layered perovskite RuSr2O4 by HSEsol (remark: in its own antiferromagnetic order) => net magnetic moment μ 0.00 μ_B/atom
pyrite-type RhSe2 (Pa-3) by LDA => lattice constant a 5.948 Å [measured: a = 6.002 Å (pyrite, 66.7 at.% Se, X-ray powder diffraction)]
LuN (Fm-3m) by HSE06+D3 => formation energy per atom -2.06 eV atom⁻¹ [measured: formation enthalpy = -339 kJ/mol (rock salt)]
Ag8GeS6 (Pna21) by BEEF-vdW (remark: it relaxed far from the starting structure) => lattice constant a 15.510 Å, lattice parameter b 7.711 Å, c lattice constant 10.847 Å [measured: a = 15.147, b = 7.469, c = 10.584 Å (powder X-ray diffraction, on the paper's own axes)]
spinel Fe2MnO4 (Fd-3m) by r2SCAN+rVV10 => volume 10.7 Å^3/atom [measured: volume = 10.96 Å³/atom (diffraction)]
tetragonal SrO2 (I4/mmm) by PET-OMATPES (a learned potential that was trained on r2SCAN), at its own relaxed structure and not DFT's => formation energy per atom -2.07 eV atom⁻¹ [measured: formation enthalpy = -153.6 kcal/mol (298 K)]
tetragonal Ga3Rh (P42/mnm) by RPBE => lattice constant a 6.598 Å, c lattice constant 6.745 Å [measured: a = 6.481, c = 6.527 Å (powder XRD)]
cubic MgS (F-43m) by PBEsol => formation energy per atom -1.41 eV atom⁻¹ [measured: MgS (Fm-3m): formation enthalpy = -346 kJ/mol (298.15 K)]
CePt (Cmcm) by r2SCAN+rVV10 => lattice constant a 3.867 Å, lattice parameter b 11.111 Å, c lattice constant 4.401 Å [measured: a = 3.884, b = 10.845, c = 4.516 Å (diffraction, on the paper's own axes)]
spinel V2FeO4 by PBE+U => isotropic shear modulus 57.3 GPa, polycrystalline elastic modulus E 154 GPa, isotropic Poisson's ratio 0.341
double perovskite FeNaCs2Cl6 (Fm-3m), on the r2SCAN+U+rVV10 structure by G0W0 from HSE06 => calculated minimum direct energy gap 4.78 eV [measured: band gap = 2.48 eV (cubic ordered double perovskite, single crystal, 90 K, optical absorption)]
PdCrO2 (R-3m) by r2SCAN+U => isotropic shear modulus 73.0 GPa, polycrystalline elastic modulus E 194 GPa, isotropic Poisson's ratio 0.329, second-order elastic constant C11 259 GPa, second-order elastic constant C12 106 GPa, second-order elastic constant C13 134 GPa
monoclinic TlAsS2 (P21/c), on the r2SCAN+rVV10 structure by HSE06 => calculated bandgap energy 2.20 eV [measured: band gap = 1.8 eV (lorandite)]
AuGa2 (Fm-3m) by HSEsol => formation energy per atom -0.24 eV atom⁻¹
Sc5Pb3 (P63/mcm) by PBE+D3 => lattice constant a 8.455 Å, c lattice constant 6.085 Å [measured: a = 8.467, c = 6.158 Å (diffraction)]
CuSiO3·H2O (R-3) by HSEsol => spin moment of copper 0.77 μ_B
orthorhombic PbFeO4B (Pnma) by rVV10 => volume 12.5 Å^3/atom [measured: volume = 12.39 Å³/atom (293 K, diffraction)]
CoP3 skutterudite by r²SCAN => isotropic shear modulus 131 GPa, polycrystalline elastic modulus E 308 GPa, isotropic Poisson's ratio 0.175, second-order elastic constant C11 344 GPa, second-order elastic constant C12 64.7 GPa, second-order elastic constant C13 64.7 GPa
cubic Rb2TeI6 (Fm-3m) by revPBE+D3 => formation energy per atom -0.79 eV atom⁻¹
dolomite CaMg(CO3)2 (R-3) by vdW-DF2 => formation energy per atom -2.36 eV atom⁻¹ [measured: formation enthalpy = -2324.5 kJ/mol (dolomite, 298 K)]
hexagonal InYO3 (P63cm) by HSE06 => electronic dielectric constant 3.79
skutterudite RhSb3 by r2SCAN+rVV10 => isotropic shear modulus 60.7 GPa, polycrystalline elastic modulus E 152 GPa, isotropic Poisson's ratio 0.251, second-order elastic constant C11 200 GPa, second-order elastic constant C12 52.1 GPa, second-order elastic constant C13 52.1 GPa
α-SnSe by r2SCAN0 => bulk elastic modulus 24 GPa [measured: bulk modulus = 31.1 GPa (alpha-SnSe, GeS type, orthorhombic Pnma, synchrotron powder XRD in DAC)]
NiSO4·H2O (C2/c) by RPBE, Reuss's bound, as under hydrostatic pressure => bulk elastic modulus 48 GPa [measured: bulk modulus = 63.4 GPa (single crystal, single-crystal XRD in a diamond-anvil cell to 2.3 GPa)]
hexagonal ReK2H9 (P-62m) by rev-vdW-DF2 => volume 11.7 Å^3/atom [measured: volume = 12.30 Å³/atom (diffraction)]
D-type Er2S3 by LDA => volume 21.7 Å^3/atom [measured: volume = 22.95 Å³/atom (diffraction)]
C16 Zr2Ni (I4/mcm) by vdW-DF-cx => spin moment of nickel 0.00 μ_B
KY(TeO3)2 (Pnma) by r2SCAN+rVV10 => volume 16.9 Å^3/atom [measured: volume = 17.39 Å³/atom (298 K, diffraction)]
orthorhombic RbH3Se2O6 (P212121) by MS2 => volume 14.2 Å^3/atom [measured: volume = 13.84 Å³/atom (diffraction)]
GdVO4 (I41/amd) by HSE06+D3 => formation energy per atom -3.09 eV atom⁻¹
cubic Laves phase Al2Yb by HSE06+D3 => lattice constant a 7.801 Å [measured: a = 7.877 Å (Cu2Mg type)]
tetragonal Fe2B (I4/mcm) by HSE06+D3 => spin moment of iron 2.72 μ_B [measured: ordered moment = 1.9 μB (tetragonal CuAl2-type, for Fe)]